Calculated properties

crystal & symmetry & system & method & computed band gap [eV] & experiment \\
\hline
Ti$_2$CO$_2$ & I$\bar{4}$m2 & at 6 GPa & HSE06 hybrid DFT & 1.6 & - \\
Ga$_3$InTe$_2$Se$_2$ & P3m1 & at 2 GPa & r2SCAN meta-GGA & 0.3 & - \\
Pb2HfSnO6 & P4/mmm & - & PBE0 & 4.3 & - \\
PdPtSi$_2$ & Pmc2$_1$ & -3% biaxial strain in the (001) plane, other dimensions held & DFT (PBE) & 0.0 & - \\
cubic perovskite caesium calcium fluoride & Pm$\bar{3}$m & +1.12% shear strain between [110] and [001] & GW (G₀W₀@PBE) & 10.5 & - \\
calcite-type iron(II) carbonate & - & -0.8% biaxial strain in the (0001) plane & DFT (PBE) & 0.0 & - \\
lanthanum lutetium oxide (LaLuO$_3$) & P3m1 & - & HSE06@PBE & 6.0 & LaLuO3 (Pnma): optical gap = 5.6 eV (at an unstated temperature, on a single crystal) \\
zinc-blende cadmium(II) selenide & F$\bar{4}$3m & on the lattice of CdS & GW (G₀W₀@PBE) & 1.5 & unstrained CdSe (zincblende, F-43m): band gap = 1.7 eV (300 K) \\